Calculated properties

NiAs-type MoN in P6₃/mmc, #194, biaxially strained by +3% in the (0001) plane by SevenNet-0 (machine-learned potential) => volume 10.6 Å³ per atom [measured: unstrained MoN (P63mc): volume 10.01 Å³/atom (diffraction)]
Fe6Al2C in P4/mmm by PBEsol => lattice constant a 3.758 Å, lattice constant c 6.864 Å, density 6.869 g/cm³, mean distance to the nearest neighbour 2.152 Å
beta-BiI in C2/m, +0.75% uniaxial strain along [100] by PBE+D3(BJ) => lattice constant a 14.67 Å, lattice constant b 4.362 Å, lattice constant c 10.48 Å, density 7.057 g/cm³, mean distance to the nearest neighbour 3.089 Å, shortest distance from I to its first shell of neighbours 3.113 Å [measured: BiI (C2/m): a = 14.251, b = 4.43, c = 19.976 Å (single crystal, 300 K, single-crystal X-ray diffraction, on the paper's own axes)]
LuSi₂NbO₈ in I4̄m2, #119, biaxially strained by +2.4% in the (100) plane by PBE => volume 11.5 Å³ per atom
ordered Hf₀.₇₅Ti₀.₂₅C in Pmmm, #47, biaxially strained by +1% in the (001) plane by PBEsol => volume 11.9 Å³ per atom
RuCo₂NiSi₈ in Cm, #8, +2% [001] uniaxial strain by PBEsol => density of states within about 0.4 eV of the Fermi level 0.351 states/eV per atom, energy relative to the unstrained cell 2.482 meV/atom, uniaxial stress, positive in tension 2.926 GPa
TaReSi in Ima2, #46, biaxially strained by +1.5% in the (100) plane by r2SCAN (remark: doubtful: a label or description may not fit the structure that was computed) => longest distance from Re to its first shell of neighbours 3.020 Å
In₂AlSbAs₂ in P3m1, #156 by PET-OMat-S+D3(BJ) (machine-learned potential) (remark: without LO-TO splitting) => highest zone-center phonon frequency 343 cm⁻¹
YbH₂ in Pnma, #62, -1% [100] uniaxial strain by PBE => calculated smallest direct gap 0.308 eV
In₂Al₂N₃Sb in P3m1, #156, under an applied pressure of 1 GPa by rev-vdW-DF2 => density of states within about 0.2 eV of the Fermi level 0.152 states/eV per atom
tetragonal HfO₂ by GW (G0W0@PBE) => calculated band gap 6.31 eV [measured: HfO2 (monoclinic, P21/c): band gap 6.0 eV (approximate)]
Co₆PdNi in Pm, #6 by PBE => calculated band gap 0.00 eV
Zr₂PtNi in P4/mmm, #123 by WC => density of states within about 0.2 eV of the Fermi level 1.117 states/eV per atom, mean Fermi velocity 3.957 10⁵ m/s
ordered MgSn₀.₅Ge₀.₅O₃ in R3, #146 by PBEsol => bulk modulus 160 GPa
LaAl2B in P6222 by SevenNet-l3i5 (machine-learned potential) => volume 18.6 Å³ per atom
Ti₃SiGe₄ in P4̄3m, #215 by PBEsol => formation energy 0.48 eV per atom